DFT results

Task: estimate the DFT (r2SCAN) result for VCoRuPt intermetallic (space group #47).
Answer: cell volume per atom 13.3 Å³/atom

Q: What does r²SCAN+U give for CuSbO3F (space group P-1)?
A: The cell volume per atom is 12.1 Å³/atom.

Q: What does DFT (r2SCAN) give for KMg(SO4)2 (space group #2)?
A: The cell volume per atom is 13.6 Å³/atom.

Task: estimate the r²SCAN+rVV10 result for Y2Te2Se (space group #72).
Answer: cell volume per atom 30.5 Å³/atom

Task: estimate the r²SCAN+U result for NiAlW2O8 (space group P1).
Answer: cell volume per atom 10.3 Å³/atom

Q: What does DFT (r2SCAN) give for CuNi3S8 (space group R-3)?
A: The cell volume per atom is 15.5 Å³/atom.

Task: estimate the r²SCAN+rVV10 result for CsSbCl4 (space group #12).
Answer: cell volume per atom 30.3 Å³/atom

Q: What does r²SCAN+U give for magnesium nickel fluoride (Mg2NiF6) (space group #136)?
A: The cell volume per atom is 10.9 Å³/atom.

Task: estimate the r²SCAN+rVV10 result for Hg2Tl6SeS2 (space group #12).
Answer: cell volume per atom 30.8 Å³/atom

Task: estimate the DFT (r2SCAN) result for La2Ni2Zn intermetallic (space group #15).
Answer: cell volume per atom 20.4 Å³/atom

Q: What does DFT (r2SCAN) give for Tb5Ni2In4 (space group Pbam)?
A: The cell volume per atom is 23.3 Å³/atom.

Measurements on TmAu2 (I4/mmm) find a volume of 19.69 Å³/atom (diffraction).
Task: estimate the DFT (r2SCAN) result for TmAu2 (space group I4/mmm).
Answer: cell volume per atom 20.0 Å³/atom